crystal  symmetry  case  theory  result  experiment
HgBaO2  P-6m2  -  r2SCAN meta-GGA  calculated least direct gap 3.06 eV  -
AgAuCl2F2  P21/c  -  optB86b-vdW  energy of formation -0.84 eV per atom  -
CoMnLiSb  F-43m  -  DFT (PBE)  volume 13.9 Å³ per atom  -
Cs4ZrSe4  P-421c  no spin  DFT (PBE)  density 3.84 g/cm³; cohesive energy 3.49 eV/atom  -
vacancy-ordered double perovskite HfK2Cl6  -  -  HSEsol  energy of formation -2.13 eV per atom  formation enthalpy = -1957 kJ/mol (298 K)
MgO  Fm-3m  -  DFT (PBE)  volume 9.6 Å³ per atom  volume = 9.34 Å³/atom (diffraction)
NaScSe2  R-3m  -  r²SCAN+rVV10  energy to give off solid Se 3.56 eV per Se atom; mass that the first step gives off as Se 17.5 %  -
BeLi2H4  P-42c  -  r2SCAN meta-GGA  calculated least direct gap 5.03 eV  -
AlTlF6  Imma  -  r2SCAN meta-GGA  net moment 0.00 μB per atom  -
LaGeAsO6  P312  -  r2SCAN meta-GGA  net moment 0.00 μB per atom  -
TeO3  P6322  -  HSE06 hybrid DFT  calculated band gap 1.96 eV  TeO3 (VF3-type rhombohedral (phase I, beta-TeO3), R-3c): band gap = 3.25 eV (powder)
CuPd4Co  P-6  -  a learned potential, on a structure that the potential relaxed and DFT didn't  volume by a learned potential, on a structure that it relaxed and DFT didn't 13.78 Å³ per atom; formation energy by a learned potential, on a structure that it relaxed and DFT didn't -0.032 eV per atom; energy above rivals by a learned potential, on a structure that it relaxed and DFT didn't 53 meV per atom  -
PtLi4N2  Immm  -  HSE06 hybrid DFT  calculated least direct gap 1.68 eV  -
NaVN2  P4/nmm  -  r2SCAN meta-GGA  energy of formation -0.92 eV per atom  -
RbNiO2  Pmmn  -  r²SCAN+rVV10  density 4.93 g/cm³; energy above competing phases 171 meV/atom; cohesive energy 4.06 eV/atom  -
RuTi3H8  Pm-3m  -  r2SCAN meta-GGA  energy of formation -0.39 eV per atom  -
B7PO12  P1  -  DFT (PBE)  energy of formation -2.28 eV per atom  -
PdMnP  P-62m  -  r2SCAN meta-GGA  net moment 0.00 μB per atom  -
CrMn3O8  P1  -  r²SCAN+U  largest atomic moment 2.64 μB; magnetisation 0.00 T; lead of parallel spins over the best other order -10.1 meV per magnetic atom  -
CsAuF4  I4/mcm  -  r²SCAN+rVV10  volume 20.4 Å³ per atom  -
Y2SeS2  Fddd  -  r2SCAN meta-GGA  density 3.93 g/cm³; energy above competing phases 6 meV/atom; cohesive energy 5.67 eV/atom  -
Mn2O3F  Cmcm  -  r²SCAN+rVV10  energy of formation -2.25 eV per atom  -
SrThF6  C2/m  -  r2SCAN meta-GGA  net moment 0.00 μB per atom  -
AlAgSe2  R-3m  -  r2SCAN meta-GGA  volume 20.1 Å³ per atom  AlAgSe2 (I-42d): volume = 23.83 Å³/atom (diffraction)
OsRuNa2O6  P21/c  -  r2SCAN meta-GGA  net moment 0.00 μB per atom  -
InCo2U2  P4/mbm  -  r2SCAN meta-GGA  largest atomic moment 1.90 μB; magnetisation 0.39 T; size of the spin polarisation at Fermi level 39 %  -
PaN2  P1  -  r2SCAN meta-GGA  energy of formation -1.63 eV per atom  -
Zr3Ni2S2  R-3m  -  r2SCAN meta-GGA  volume 16.9 Å³ per atom  -
CrNiSi  Pnma  -  r2SCAN meta-GGA  density 6.25 g/cm³; cohesive energy 4.68 eV/atom; states at Fermi level 0.53 per eV per atom  -
Fe2PtBr8  C2/m  -  r²SCAN+U+rVV10  volume 30.9 Å³ per atom  -
Mn2K3Si2O8  C2  -  DFT (PBE)  energy of formation -2.09 eV per atom  -
Pt2CsO3  R-3m  -  r2SCAN meta-GGA  electronic permittivity by r2SCAN 5.52  -